## AlAs2Ga2Sb (space group #8), biaxially strained by +2% in the (001) plane
LDA results
hole conductivity effective mass (directional harmonic mean): 0.083 mₑ
strain energy per atom: 7.269 meV per atom
mean biaxial stress (tension positive): 2.371 GPa

## Al3GaTe4 (space group #97)
PET-MAD-S 1.6 (machine-learned potential) results
mean atomic volume: 28.8 Å3/atom

## Al5IrNi2Ru (space group #25)
GGA-PBEsol results
magnetization M: 0.10 μ_B/atom

## Ga3AlSb2As2 (space group P-4m2)
GGA-PBEsol results
bulk modulus: 59 GPa

## B2InN4Y (space group #8)
GGA-PBE results
mean atomic volume: 12.8 Å3/atom

## Si3CO8 (space group C2), -0.75% biaxial strain in the (001) plane
GGA-PBEsol results
distance from oxygen to the furthest atom in its first coordination sphere: 1.622 Å
relative change in the (001) interplanar spacing: 0.144 %

## C2Mo (space group #180)
GGA-PBE results
average DOS within approximately ±0.2 eV of the Fermi level: 0.372 states/eV per atom

## CNbV (space group #10)
LDA results
⟨d⟩ from the V site to its 3 NNs: 2.022 Å

## GaInS2 (space group #164), biaxially strained by -0.75% in the (0001) plane
PBE+D3(BJ) results
a: 3.695 Å
lattice parameter c: 15.94 Å
crystal density: 4.380 g/cm³
mean nearest-neighbor separation: 2.434 Å
shortest Ga–neighbor distance in the first coordination shell: 2.376 Å
distance from gallium to the furthest atom in its first coordination sphere: 2.624 Å

## MgSeTeZn (space group #25)
GGA-PBEsol results
mean atomic volume: 27.2 Å3/atom

## IrCu2 (space group I4/mmm)
LDA results
average DOS within approximately ±0.2 eV of the Fermi level: 0.872 states/eV per atom
⟨v_F⟩: 3.874 10⁵ m/s

## Rb2PdAgF6 (space group I4/mmm), -2% uniaxial strain along [001]
GGA-PBEsol results
average DOS within approximately ±0.2 eV of the Fermi level: 0.373 states/eV per atom
strain energy per atom: 1.418 meV per atom
uniaxial stress σ (positive in tension): -1.512 GPa

## Cl3CsNi (space group #194)
vdW-DF-cx results
maximum site-projected spin moment: 1.422 μB
measured: ordered moment 0.9 μB (for Ni, neutron diffraction)

## double perovskite Ca2O6SiTi, biaxially strained by +3% in the (001) plane
r2SCAN+D3(BJ) results
strain energy per atom: 22.54 meV per atom
mean biaxial stress (tension positive): 11.30 GPa

## O3W (space group #221), biaxially strained by -0.75% in the (110) plane
GGA-PBE results
mean atomic volume: 14.0 Å3/atom
measured: unstrained O3W (P21/c): volume 13.24 Å³/atom (diffraction)

## AgBr (space group F-43m)
PBEsol+D3(BJ) results
hole conductivity effective mass (directional harmonic mean): 0.435 mₑ
measured: AgBr (Fm-3m): hole mass 1.1 m_e (polaron mass, cyclotron resonance)

## O6PbSn2Sr (space group #121)
MACE-MPA-0 (machine-learned potential) results
remark: without LO-TO splitting
highest phonon wavenumber at q = 0 (without LO–TO splitting): 671 cm^-1

## O6PbSnSrTi (space group #119)
GGA-PBE results
mean atomic volume: 13.2 Å3/atom

## Ge2MoSi2W (space group #38), (001) biaxial strain, ε_∥ = +1%, ε_⊥ = 0
GGA-PBE results
mean nearest-neighbor separation: 2.652 Å
shortest Mo–neighbor distance in the first coordination shell: 2.671 Å
distance from molybdenum to the furthest atom in its first coordination sphere: 2.749 Å

## LiMn2NaSe4 (space group #6)
LAK results
magnetization M: 1.00 μ_B/atom

## HfO4Si (space group #216), biaxially strained by -1.5% in the (001) plane
GGA-PBE results
remark: without LO-TO splitting
highest phonon wavenumber at q = 0 (without LO–TO splitting): 1066 cm^-1
measured: unstrained HfO4Si (I41/amd): highest zone-centre phonon 1022 cm⁻¹ (powder, Raman spectroscopy)

## C2Sr-II (space group #15), -3% [001] uniaxial strain, lateral dimensions fixed
PBE0@PBE results
calculated electronic band gap: 4.14 eV

## GaAlO3 (space group Pm-3m)
GGA-PBE results
remark: without LO-TO splitting
highest phonon wavenumber at q = 0 (without LO–TO splitting): 805 cm^-1

## IrSi4Ti3 (space group #6), biaxially strained by +1.6% in the (001) plane
r²SCAN results
a: 4.994 Å
b: 3.820 Å
lattice parameter c: 6.113 Å
crystal density: 6.385 g/cm³
mean nearest-neighbor separation: 2.507 Å
shortest Ir–neighbor distance in the first coordination shell: 2.510 Å